Calculated properties

nitratine (NaNO3), +0.75% biaxial strain in the (0001) plane
functional: SevenNet-l3i5+D3(BJ) (machine-learned potential)
volume: 12.5 Å³ per atom
measured: unstrained NaNO3 (R-3c): volume 12.48 Å³/atom (293 K, diffraction)

IrCoNiPdSi8 in R3m
functional: PET-OMat-S (machine-learned potential)
volume: 14.4 Å³ per atom

SiGe3 in C2/m
functional: GFN1-xTB (tight binding)
volume: 23.7 Å³ per atom

Y2ScInN4 in P4mm
functional: GGA-PBEsol
volume: 13.2 Å³ per atom

TiGe3O8 in C2/m, -1% biaxial strain in the (010) plane
functional: rigid-ion Morse (force field)
volume: 9.5 Å³ per atom

NbN in P63mc
functional: PET-OMat-S (machine-learned potential)
volume: 13.4 Å³ per atom
measured: NbN (Fm-3m): volume 10.50 Å³/atom (diffraction)

CaBi2SnO6 in R-3, -1.5% biaxial strain in the (0001) plane
functional: AM05
volume: 14.7 Å³ per atom

In4P3As in R3m, +1% biaxial strain in the (0001) plane
functional: GGA-PBEsol
volume: 26.4 Å³ per atom

La3YO6 in Pm, -1% biaxial strain in the (001) plane
functional: r²SCAN
volume: 15.6 Å³ per atom

Zr6FeTe2 in P-62m, +3% uniaxial strain along [1-100]
functional: PET-OMat-S (machine-learned potential)
volume: 21.5 Å³ per atom

NbSiC2 in P3m1
functional: AM05
volume: 12.2 Å³ per atom

Ca2Co2SiO7 in P-421m
functional: PBE+U
volume: 13.2 Å³ per atom

Al4AsPSb2 in Pm
functional: PET-MAD-S 1.6 (machine-learned potential)
volume: 25.3 Å³ per atom

CdSe in Fm-3m, +2.4% uniaxial strain along [111]
functional: GGA-PBE
volume: 23.9 Å³ per atom
measured: unstrained CdSe (P63mc): volume 28.05 Å³/atom (diffraction)

WMoS4 in P-6m2, at 1.5 GPa
functional: PBE+D3(BJ)
volume: 16.9 Å³ per atom

trigonal Te in P3121
functional: r2SCAN+D3(BJ)-ATM
volume: 34.7 Å³ per atom
measured: volume 34.00 Å³/atom (diffraction)

NbP in P63/mmc
functional: GGA-PBEsol
volume: 15.5 Å³ per atom

Sc4GaN5 in C2/m, +1% biaxial strain in the (100) plane
functional: GGA-PBE
volume: 11.4 Å³ per atom

fluorite-type NiSi2, +1.2% uniaxial strain along [001]
functional: GGA-PBE
volume: 13.5 Å³ per atom
measured: unstrained NiSi2 (Fm-3m): volume 13.17 Å³/atom (diffraction)

θ-TaN in P-6m2, +2.4% uniaxial strain along [0001]
functional: PET-OMat-S (machine-learned potential)
volume: 11.1 Å³ per atom
measured: unstrained TaN (P-6m2): volume 10.78 Å³/atom (diffraction)

L12 Pt3Sn in Pm-3m
functional: GGA-PBEsol
volume: 16.0 Å³ per atom
measured: volume 16.00 Å³/atom (diffraction)

ZnSiPAs in R3m
functional: GGA-PBE
volume: 21.0 Å³ per atom

N-phase NaNbO3
functional: SevenNet-0 (machine-learned potential)
volume: 12.6 Å³ per atom
measured: volume 11.93 Å³/atom (84 K, diffraction)

Ni4AgCuSn2 in R-3m, -1.5% biaxial strain in the (10-10) plane
functional: MACE-MPA-0 (machine-learned potential)
volume: 13.9 Å³ per atom

In2GaAl3N6 in P31m, +1.2% uniaxial strain along [0001]
functional: MACE-MPA-0+D3(BJ) (machine-learned potential)
volume: 12.3 Å³ per atom

Sn2S3Se in Cm, Cm order with 33% unlike pairs
functional: PBE+D3(BJ)
volume: 23.4 Å³ per atom

Ni2PtCuAl2 in P-4m2, at 5 GPa
functional: LDA
volume: 14.2 Å³ per atom

Cd2SSe in P3m1, -1.5% biaxial strain in the (11-20) plane
functional: MACE-MPA-0 (machine-learned potential)
volume: 27.9 Å³ per atom

Ba2GaVO6 in Pmm2
functional: GGA-PBE
volume: 13.1 Å³ per atom

W3Mo5N8 in P-6m2, -2.25% biaxial strain in the (0001) plane
functional: MACE-MPA-0 (machine-learned potential)
volume: 9.6 Å³ per atom

L10 NiFe in P4/mmm, +2% biaxial strain in the (110) plane
functional: PET-OMat-S (machine-learned potential)
volume: 11.3 Å³ per atom
measured: unstrained NiFe (P4/mmm): volume 11.49 Å³/atom (diffraction)

InS in I4/mcm, +0.75% uniaxial strain along [001]
functional: GGA-PBE
volume: 26.4 Å³ per atom
measured: unstrained InS (Pnnm): volume 23.29 Å³/atom (diffraction)